Calculated properties

compound  space group  case  functional  remark  result  experimental value
ordered Hf0.2Zr0.8N  I4/m, tetragonal  -  GGA-PBEsol  -  V/N 12 Å^3/atom  -
K2O12Te3V  R-3m, rhombohedral  -  r²SCAN  the magnetic order is undecided  magnetic moment 0.1 μB per atom  -
AsHgSb  R3m, rhombohedral  -  r²SCAN, for the best-conducting or the mean polarisation  -  ħω at interband Im ε = 1 (best-conducting or mean polarization) 0.86 eV; energy of the first plasmon for the polarisation of highest conductivity or averaged over polarisations 0.54 eV  -
ZnTe  F-43m  -  MPB, on r²SCAN+rVV10 with the gap of HSE06  -  shortest wavelength with anomalous dispersion in a waveguide 761 nm  -
Ga4Mn5Zn  P4/mmm, tetragonal  pair: Ga Zn  PET-OMATPES, in a cluster expansion on structures that the potential relaxed and DFT didn't  not scaled to DFT  antisite concentration at 1000 K from a DFT-scaled cluster expansion of a machine-learned potential 80 %; ordering energy ΔE_ord (CE of a machine-learned interatomic potential, with scaling to DFT) -5 meV per atom  -
stannite-type CuInS4Zn2  -  -  DD-r²SCANH with spin-orbit coupling  -  offset of the lowest direct gap above the band gap computed with DD-r²SCANH 0.00 eV  -
Gd3Pd4  R-3, rhombohedral  (4-3-11) face  r²SCAN  -  surface energy 1.2 J/m2  -
CaO6SnTi2  Amm2, orthorhombic  (010) face  r²SCAN  -  surface energy 1.0 J/m2  -
BCd2CuS4  I-4, tetragonal  (103) face  r²SCAN  -  surface energy 0.6 J/m2  -
AuSZr3  Cmcm, orthorhombic  -  r²SCAN+rVV10  -  theoretical density 8.34 g/cc; signed distance to the hull of all other phases (positive above) 2 meV per atom; cohesive energy 5.96 eV atom⁻¹; N(E_F) 0.86 per eV per atom  -
BeO  P42/mnm  -  a model fitted to full electron-phonon transport (PBEsol, on bands fitted to HSE06's, with spin-orbit coupling)  -  optimised power factor S²σ for hole doping (directional mean, model calibrated on full matrix elements) 45 μW/(cm K²)  -
GePd5  C2/m, monoclinic  (20-3) face  r²SCAN  -  work function φ 4.9 eV  -
AgCu2TaSe4  P-42m  -  r²SCAN+rVV10  -  V/N 24 Å^3/atom  -
changchengite (BiIrS)  -  -  r²SCAN+rVV10  -  theoretical band gap 1.0 eV  -
Ca6O8Ti  Fm-3m, cubic  temperature: 300, mass of: Ti, mass: 178.5  Boltzmann equation in the hybrid HSE06, with Ti's mass set to 178.5  -  average κ_L at 300 K (HSE06 BTE, one element's mass modified) 6.12 W/m-K; lattice thermal conductivity along the most conductive direction at 300 K from the Boltzmann transport equation (HSE06, atomic mass of one element changed) 6.12 W/m-K; lattice thermal conductivity along the least conductive direction at 300 K (BTE, HSE06, atomic mass of one element changed) 6.12 W/m-K; lattice thermal conductivity anisotropy ratio κ_max/κ_min at 300 K (BTE, HSE06, one element's mass changed) 1.00; average isotopically pure lattice thermal conductivity at 300 K (BTE, HSE06, atomic mass of one element changed) 6.20 W/m-K; HSE06-BTE average phonon linewidth normalized by frequency at 300 K with mass substitution on one element 2.17 %  -
Zr2Se3  C2/m  (131) surface  r²SCAN  -  surface energy 0.6 J/m2  -
Fe2Al4O9  P-3c1  -  HSE  -  theoretical band gap 3.9 eV  -
Ca2MgSr  P4mm, tetragonal  -  r²SCAN  -  formation energy 0.0 eV atom⁻¹  -
α-Zn2V2O7  C2/c  start: HSE06  G0W0@HSE06 with spin-orbit coupling  -  theoretical band gap 5.2 eV  -
BaCl4Zn  Pnna, orthorhombic  -  HSE  -  formation energy -2.1 eV atom⁻¹  -
benitoite-type BaO9Si4  -  -  DD-r²SCANH with spin-orbit coupling  -  offset of the lowest direct gap above the band gap computed with DD-r²SCANH 0.22 eV  -
BeO2Zn  I-42d, tetragonal  -  DD-r²SCANH with spin-orbit coupling  -  offset of the lowest direct gap above the band gap computed with DD-r²SCANH 0.00 eV  -
foordite (Nb2O6Sn)  -  -  r²SCAN+rVV10  -  V/N 13 Å^3/atom  volume 12.87 Å³/atom (diffraction)
ordered Sr0.25Ca0.75O  Pm-3m, cubic  -  a thermal average over PBEsol's bands (fitted to HSE06's)  -  m*_cond (electrons, HSE06 bands) 0.580 m0  -